First-principles data

InGa2Al2P5 in I-4m2 | GFN1-xTB (tight binding) | volume 22.6 Å³ per atom
tetragonal Cu4 Mg3 Sn1 in I4/mmm | DFT-LDA | volume 15.0 Å³ per atom
cubic ZnF2 (zinc fluoride) in Fm-3m | GGA-PBEsol | volume 10.4 Å³ per atom [experimental value: ZnF2 (P42/mnm): volume 11.55 Å³/atom (diffraction)]
monoclinic Co3 Cu1 S4 Se4 in C2/m | HSE | volume 17.1 Å³ per atom
orthorhombic C8 O4 Te2 in Pnnm | r²SCAN+D3(BJ) | volume 16.1 Å³ per atom
Co6Cu3AlIn2 in C2/m | PET-OMat-S (machine-learned potential) | volume 12.9 Å³ per atom
PtCoNi in P3m1 | HSE | volume 13.2 Å³ per atom
monoclinic C4H3N3 in Pc | DFT-LDA | volume 9.7 Å³ per atom [experimental value: volume 10.74 Å³/atom (158 K, diffraction)]
rhombohedral Si2 Sn3 in R-3m, biaxially strained by -1% in the (0001) plane | GGA-PBEsol | volume 28.0 Å³ per atom
monoclinic Cd1 I4 Ti2 in C2/m, biaxially strained by +1.6% in the (001) plane | GGA-PBEsol | volume 32.9 Å³ per atom
InAl4PAs4 in R3m | DFT-LDA | volume 23.1 Å³ per atom
ZnAl2O4 in Cmcm | r²SCAN | volume 8.6 Å³ per atom [experimental value: ZnAl2O4 (Fd-3m): volume 9.46 Å³/atom (diffraction)]